As measured, Ta (Im-3m) at ambient pressure has a volume of 18.01 Å³/atom (diffraction). With optB88-vdW, we obtain for bcc tantalum (at 1.5 GPa) a volume of 18.0 Å³ per atom. With PET-OMat-S (machine-learned potential), we obtain for Li1 Ti2 (I4/mmm) a volume of 18.1 Å³ per atom.